HSEsol run on BaHAt (P4/nmm, tetragonal), (100) facet, 7.1 Å film finished: computed E_g = 3.68 eV
DFT (r2SCAN) run on Mg4In3 (P63/m), Cu substituting for Mg (next to 9 In and 3 Mg), 1 in 16 finished: DOS near E_F (about ±0.4 eV) = 0.366 states/eV per atom
mBEEF run on TaSnO3 (C2, monoclinic) finished: volume = 16.8 Å³/atom [lab value: TaSnO3 (Pm-3m): volume 11.68 Å³/atom (diffraction)]
hybrid DFT (HSE06) run on Sc7NiI12 (R-3), neutral Sc interstitial, 40-atom cell, from the pure elements (remark: doubtful: it includes the strain energy of another functional's geometry) finished: defect formation enthalpy ΔH_f = 1.48 eV
hybrid DFT (HSE06) run on Ba2Cu2SSe2 (C2/m), Ni substituting for Cu, 1 in 8 (remark: doubtful: it includes the strain energy of another functional's geometry) finished: ΔE_sub = -0.06 eV
DFT (PBEsol) run on ZrTe3, neutral Zr vacancy defect in a sheet, 32-atom cell finished: computed gap between the highest occupied and lowest unoccupied levels = 0.000 eV
DFT (PBEsol) run on Zn2Fe (Cmcm, orthorhombic), (001) facet, 12.6 Å film finished: E_surf = 1.47 J m⁻²
DFT (PBEsol) run on CN (Pnnm, orthorhombic), (010) facet, 7.9 Å film finished: E_surf = 2.10 J m⁻²
hybrid DFT (HSE06) run on Sn2IrEu (Cmcm, orthorhombic), (010) facet, 16.5 Å film finished: electron work function = 2.93 eV
PBEsol+DMFT run on YScO3 (Pnma), Fe substituting for Sc, 12.5% Fe finished: largest long-lived d-shell local moment in the paramagnetic state = 4.699 μB, largest instantaneous d-shell magnetic moment = 4.728 μB
DFT (PBEsol) run on MnSr2O3Cl (P4/nmm, tetragonal), (100) facet, 5.8 Å film finished: DOS near E_F (about ±0.2 eV) = 0.121 states/eV per atom, spin polarization ratio near the Fermi energy = 100 %, largest local magnetic moment (spin contribution) = 3.306 μB
DFT (r2SCAN) run on TaLa2LiO6 (R-3, rhombohedral), (11-20) facet, 11.3 Å film (remark: doubtful: the cells may differ in a second way, such as a distortion that only some of them made, so their differences needn't come from the stated change) finished: E_vac − E_VBM = 6.69 eV
DFT (r2SCAN) run on MoTi4C5 (R-3m, rhombohedral), Ti-site Sc (site 1 of 2), 1 in 16 finished: ΔE_sub = 1.04 eV
DFT (PBEsol) run on ZnAuLaAs2 (P3m1, trigonal), Zn-site Ga, 1 in 9 finished: DOS near E_F (about ±0.4 eV) = 0.167 states/eV per atom
DFT (PBEsol) run on Fe2V3 (P4/mmm, tetragonal), (110) facet, 6.1 Å film finished: electron work function = 4.67 eV
PET-OMat-S (machine-learned potential) run on Sc3Au2CuZn3 (P-62m) (remark: doubtful: it relaxed to a cell whose proportions differ from the given one's by over 8%) finished: bulk modulus K = 92 GPa
hybrid DFT (HSE06) run on PtRhO2 (R-3m, rhombohedral) finished: computed E_g = 0.00 eV
DFT (LDA) run on Li3Au4 (Immm, orthorhombic) (remark: doubtful: it includes the strain energy of another functional's geometry) finished: E_form = -0.47 eV/atom
DFT (r2SCAN) run on ordered W1.5Mo1.5Al (R32, rhombohedral), Al-site Ge, 1 in 8 finished: ΔE_sub = 0.50 eV
PET-OMat-S (machine-learned potential) run on ordered CuAl0.5Ga0.5Br4 (C2, monoclinic) finished: E_form = -0.91 eV/atom
rVV10 run on ZrHf2S4Te2 (P-3m1, trigonal), neutral Te-on-S antisite defect (next to 3 Hf), 36-atom cell, from the pure elements finished: defect formation enthalpy ΔH_f = 1.61 eV
mTASK run on Cu2Ti (P6/mmm, hexagonal), (10-10) facet, 10.9 Å film finished: electron work function = 4.43 eV
MACE-MPA-0 (machine-learned potential) run on CoTa4Si (I422, tetragonal) (remark: without LO-TO splitting) finished: ω_max(Γ) = 375 cm-1
hybrid DFT (HSE06) run on Sc8C2O (C2/m, monoclinic), (110) facet, 11.2 Å film finished: DOS near E_F (about ±0.2 eV) = 0.732 states/eV per atom